A neutral vacancy on the aluminum sublattice (V$_{\mathrm{Al}}$) (next to 10 Al and 2 Cr) in CrAl$_8$ (I4/mmm, no. 139) (27 atoms/cell) was studied in hybrid DFT (HSE06), where its density of states N(E) averaged over approximately E$_F$ ± 0.4 eV equals 0.374 states/eV per atom and its highest spin magnetic moment among all atomic sites equals 3.591 μ_B.
Within optB88-vdW, a neutral vacancy on the antimony sublattice (V$_{\mathrm{Sb}}$) in La$_4$SnSb$_2$ (I$\bar{4}$2d, no. 122) (28 atoms/cell) is found to have a density of states N(E) averaged over approximately E$_F$ ± 0.4 eV of 0.971 states/eV per atom.
Within DFT-LDA, LaAuGaAl$_2$(100) surface (Imm2, no. 44) (6.5 Å thick film) (remark: doubtful: it includes the strain energy of another functional's geometry) is found to have a surface energy per unit area of 1.4 J m-2.
The (110) surface of Sc2RuNi (P4/mmm) (11.2 Å film) was studied in DFT (PBEsol), where its surface energy per unit area equals 2.0 J m-2.
Within r²SCAN+rVV10, a neutral W-on-Se antisite (site 5 of 6) in TaW3S2Se6 (Pm) (24-atom cell) is found to have a density of states N(E) averaged over approximately E$_F$ ± 0.4 eV of 0.400 states/eV per atom.
Within LC-ωPBE, a neutral vacancy on the cadmium sublattice (V$_{\mathrm{Cd}}$) (site 2 of 2) in Cd$_4$HfSnO$_8$ (P2/m, no. 10) (28 atoms/cell) is found to have a computed energy separation between the highest filled and lowest empty states of 4.683 eV.
Within hybrid DFT (HSE06), WPt$_3$(100) surface (Pmmn, no. 59) (9.1 Å thick film) (remark: doubtful: it includes the strain energy of another functional's geometry) is found to have a surface energy per unit area of 2.2 J m-2.
cubic SrTiO$_3$ was studied in DD-RSH-CAM, where its computed max. energy gap near E$_F$ equals 4.418 eV and its computed energy separation between the highest filled and lowest empty states equals 4.418 eV. When it is measured, the band gap is 3.2 eV (bulk).
Cd substituting for Ag in Ca4MgAg (P4/mmm) (1 in 4) was studied in mBEEF, where its substitution energy equals 0.0 eV.
RhAg8 (I4/mmm) was studied in DFT (r2SCAN), where its E$_{form}$ equals 0.1 eV/atom.
Selenium at the oxygen position (Se$_{\mathrm{O}}$) (site 1 of 2) in Rh2O3(II)-type Fe$_2$O$_3$ (1 of 24 replaced) was studied in DFT (r2SCAN) (remark: doubtful: the run may have ended in a false, metastable or unconverged electronic or spin state), where its cell parameter a equals 7.488 Å, its cell parameter along the b axis equals 5.126 Å, its unit-cell parameter c equals 5.276 Å, its ⟨d⟩ from the doped site to its 4 NNs equals 2.370 Å and its change in cell volume per atom equals 1.040 %.
Iron at the nickel position (Fe$_{\mathrm{Ni}}$) (next to 6 Al, 2 Cu and 6 Ni) in Ni$_6$CuAl$_5$ (Immm, no. 71) (16.7% Fe substitution) was studied in PBEsol+DMFT, where its largest persistent d-electron local moment in the paramagnet equals 0.683 μ_B and its highest instantaneous on-site magnetic moment of the d electrons equals 1.772 μ_B.
Within hybrid DFT (HSE06), a neutral interstitial fluorine atom (F$_{\mathrm{i}}$) in In$_3$GaAs$_4$ (R3m, no. 160) (48 atoms/cell) is found to have a computed max. energy gap near E$_F$ of 0.309 eV and a computed energy separation between the highest filled and lowest empty states of 0.000 eV. As measured, undoped In0.75Ga0.25As (alloy, F-43m) has a band gap of 0.57 eV (12 K, band-to-band photoluminescence peak).
Within DFT (PBEsol), In$_2$SbSe (C2/m, no. 12) is found to have a density of states N(E) averaged over approximately E$_F$ ± 0.4 eV of 0.325 states/eV per atom, an isotropic shear modulus μ (Hill approximation) of 28.17 GPa, a modulus of elasticity (Hill average) of 72.98 GPa, a Poisson's ratio ν$_H$ in the Hill approximation of 0.295, a polycrystalline P-wave velocity of 3.745 km/s and an aggregate shear-wave velocity V$_S$ of 2.019 km/s.
Within TM, a neutral vacancy on the hydrogen sublattice (V$_{\mathrm{H}}$) in KCuH$_2$ (I$\bar{4}$2d, no. 122) (32 atoms per supercell, pure elements as reference) (remark: doubtful: it includes the strain energy of another functional's geometry) is found to have an energy of formation of 1.5 eV.
Within HISS, Zr$_2$NbPd (P4/mmm, no. 123) is found to have a computed electronic band gap of 0.0 eV.
Mn2FePd3Ni3 (R32) was studied in DFT (r2SCAN) (remark: not the ground state), where its mean atomic volume equals 13 A^3/atom.
Within HISS, a sheet of Mo5S7SeTe2 (Cm) (1 layer) is found to have a computed electronic band gap of 2.0 eV.
Within HSE12s, PtCu$_4$(101) surface (I4/mmm, no. 139) (10.8 Å thick film) is found to have a computed electronic band gap of 0.0 eV.
AlB$_2$P$_2$As(100) surface (C2, no. 5) (15.4 Å thick film) was studied in r²SCAN+SOC, where its electron affinity equals 4.3 eV.
Within DFT (PBEsol), the (10-11) surface of TaNi2P2 (P-3m1) (13.8 Å film) is found to have a surface energy per unit area of 1.2 J m-2.
Within DFT (PBEsol), In3Ga3As2Sb4 (Cm) is found to have a bulk modulus B$_0$ of 50 GPa.
Within HSE03, a film, in (11$\bar{2}$0) orientation, of Mg$_2$PbS$_3$ (thickness t ≈ 8 Å (ordered-cell indices), Hg substitution at the outermost Pb sites) is found to have a computed electronic band gap of 1.5 eV.
A neutral selenium-on-sulfur antisite defect (Se$_{\mathrm{S}}$) (site 5 of 5) in MgZn$_5$S$_5$Se (P3m1, no. 156) (48 atoms/cell) was studied in HISS, where its computed max. energy gap near E$_F$ equals 3.196 eV and its computed energy separation between the highest filled and lowest empty states equals 3.196 eV.
Within DFT (r2SCAN), Ga substituting for B in Cr2B (I4/mcm) (1 in 8) is found to have a density of states N(E) averaged over approximately E$_F$ ± 0.4 eV of 0.798 states/eV per atom.
Within DFT (PBEsol), Ge substituting for O in rutile SnO2 (P42/mnm) (6.25% Ge) is found to have a reflectivity at 589 nm of 18.46 %, a RI at 589 nm of 2.411, a 589 nm extinction coefficient of 0.437, a RI at 193 nm of 2.049 and a 193 nm extinction coefficient of 1.170.
Within DFT (PBEsol), Sb substituting for Bi in CsBiO2 (C2/c) (1 in 8) is found to have a substitution energy of -0.6 eV.
The (111) surface of Rb2PdF6 (Fm-3m) (14.8 Å film) was studied in rev-vdW-DF2, where its ionization potential (IP) equals 7.0 eV.
ZnSnO3 (R32) was studied in rigid-ion Morse (force field), where its elastic stiffness constant C$_{44}$ equals 74.65 GPa and its Poisson's ratio ν$_H$ in the Hill approximation equals 0.296.
Within DFT (PBEsol), the (100) surface of Pt8Ge (I4/mmm) (8.3 Å film) is found to have a surface energy per unit area of 1.9 J m-2.
Cd$_3$Se$_2$Te(100) surface (Imm2, no. 44) (13.2 Å thick film) was studied in hybrid DFT (HSE06), where its electron affinity equals 4.1 eV.
LaRhGe$_2$(001) surface (Cmcm, no. 63) (4.3 Å thick film) was studied in hybrid DFT (HSE06), where its density of states N(E) averaged over approximately E$_F$ ± 0.2 eV equals 0.659 states/eV per atom.